Simulation summary

compound; symmetry; method; volume [Å³ per atom]; experiment
BaCa(O2)2; C2/m; r2SCAN+rVV10; 14; -
Ru3P2; P-3m1, trigonal; DFT-r2SCAN; 14; -
CuGeSiP3; Cc, monoclinic; r2SCAN+rVV10; 18; -
cubic Rb2GeF6; -; r2SCAN+rVV10; 16; Rb2GeF6 (P63mc): volume = 16.35 Å³/atom (diffraction)
Lu3Al2F15; R-3c, rhombohedral; DFT-r2SCAN; 15; -
CaTaN2; Fd-3m, cubic; DFT-PBEsol; 12; -
cubic ScH3; -; DFT-r2SCAN; 7; -
VO2F; Pc; DFT-PBEsol; 13; -
NbReSi; P-62m, hexagonal; DFT-PBEsol; 15; -
YGe2; I41/amd; DFT-r2SCAN; 22; -
MgNb2O6; R3; DFT-r2SCAN; 12; MgNb2O6 (Pbcn): volume = 11.31 Å³/atom (diffraction)
Ca4P2O; I4/mmm; r2SCAN+rVV10; 21; -
FeIrB4; Pmm2, orthorhombic; DFT-r2SCAN; 9; -
GaS; C2/m; r2SCAN+rVV10; 22; GaS (P63/mmc): volume = 21.57 Å³/atom (diffraction)
Sr4H4I3Br; P3m1; r2SCAN+rVV10; 29; -
CsRh3S6; P-31m, trigonal; DFT-r2SCAN; 26; -